Calculated properties

- Zr5Ga2C3 (space group C2/m): LDA density of electronic states g(E) within roughly 0.4 eV on either side of the Fermi level 0.351 states/eV per atom
- Ti-Al compound Ti2Al3, thin (100)-oriented layer, about 8 Å thick ({110} on the underlying cubic axes), with Mg for the outermost Al: LDA electron work function 3.07 eV
- Sn5Ge7 (space group P3m1), neutral Ge vacancy (site 2 of 7), 36-atom cell, Sn-rich: LDA (remark: doubtful: it includes the strain energy of another functional's geometry) E_f 1.92 eV
- potassium silver osmium chloride (KAgOsCl6) (space group P312, trigonal), selenium incorporated on the chlorine sublattice, 1 in 18: PET-OMat-S (machine-learned potential) substitutional energy 1.39 eV
- Cs2SnCl2At2 (space group I4/mmm, tetragonal), gallium incorporated on the tin sublattice, 1 in 5: PBEsol (remark: doubtful) total spin magnetic moment of the cell 0.500 μ_B, largest atomic spin magnetic moment 0.129 μ_B
- Pb3S2Te (space group C2/c, monoclinic), indium incorporated on the lead sublattice (site 1 of 2), 1 in 18: PBEsol (remark: doubtful) substitutional energy 0.35 eV
- lanthanum yttrium bismuth telluride (LaYBiTe) (space group R3m, rhombohedral): PBEsol density of electronic states g(E) within roughly 0.4 eV on either side of the Fermi level 0.453 states/eV per atom
- tialite (dialuminium titanium pentaoxide), molybdenum incorporated on the titanium sublattice, 1 in 6: DD-r²SCANH calculated HOMO-LUMO gap 3.671 eV, total spin magnetic moment of the cell 2 μ_B
- CdZn3S2Se2(010) slab (space group Cm, monoclinic), 5.9 Å film: PET-OMat-S (machine-learned potential) surface energy γ 0.35 J m⁻²
- ZnSiO3 (zinc metasilicate) (space group Pnc2, orthorhombic), (010) face, 7.2 Å film: HISS calculated lowest direct bandgap 5.629 eV
- Y3Sn7 (space group Cmmm), (100) surface, 4.4 Å film: PBEsol (remark: doubtful) density of electronic states g(E) within roughly 0.2 eV on either side of the Fermi level 0.459 states/eV per atom
- calcium palladium germanide (CaPdGe) (space group P21/c, monoclinic), (010) face, 11.4 Å film: r²SCAN+rVV10 electron work function 3.59 eV
- Fe-Ga-Al compound Fe7GaAl4 (space group P-3m1, trigonal): PBEsol+DMFT largest long-lived d-shell local moment in the paramagnetic state 1.358 μ_B, max. d-shell μ_inst 2.115 μ_B, quasiparticle mass enhancement factor m*/m_b 2.952
- ordered Sc0.2In0.8N, thin (100)-oriented layer, about 7 Å thick ({310} on the underlying cubic axes), with Al for the outermost In: r²SCAN conduction band minimum below the vacuum level 4.50 eV
- Pt-Sn compound Pt2Sn (space group I4/mmm, tetragonal), (100) face, 9.8 Å film: PBEsol surface energy γ 1.50 J m⁻²
- RhGe (space group Pnma): MACE-MPA-0 (machine-learned potential) volume per atom 15.5 A^3/atom; vs experiment: volume 15.01 Å³/atom (diffraction)
- Ni2Si3 (space group P63/mmc), neutral Si vacancy (6-fold site), 40-atom cell: PBEsol density of electronic states g(E) within roughly 0.4 eV on either side of the Fermi level 0.339 states/eV per atom
- TaReS4 (space group P-1), Br substituting for S (site 3 of 4), 1 in 24: HSE06+D3(BJ) density of electronic states g(E) within roughly 0.4 eV on either side of the Fermi level 0.121 states/eV per atom
- Ag2CuSiS4 (space group I-4, tetragonal), neutral copper vacancy, 32-atom cell: PBEsol (remark: doubtful: the average over energy may be far from the value at the Fermi level itself, and can even change the other way) density of electronic states g(E) within roughly 0.4 eV on either side of the Fermi level 0.584 states/eV per atom
- HfB2 (hafnium diboride) (space group P-3m1, trigonal), tin incorporated on the hafnium sublattice, 1 in 18: r²SCAN substitutional energy 7.41 eV
- Ba2Pt3PdGe4 (space group P-4m2), neutral Ba vacancy, 30-atom cell, from the pure elements: PET-OMat-S (machine-learned potential) E_f 3.00 eV
- La2PtAuZn4 (space group Amm2), Co substituting for Pt, 1 in 4: r²SCAN substitutional energy 2.47 eV
- MnBiSe2Br, thin (001)-oriented layer, about 13 Å thick: r²SCAN (remark: not the ground state) conduction band minimum below the vacuum level 3.76 eV
- zirconium rhodium silicide (Zr2Rh3Si) (space group R-3m, rhombohedral), neutral rhodium-on-silicon antisite defect, 24-atom cell: PBEsol density of electronic states g(E) within roughly 0.4 eV on either side of the Fermi level 0.704 states/eV per atom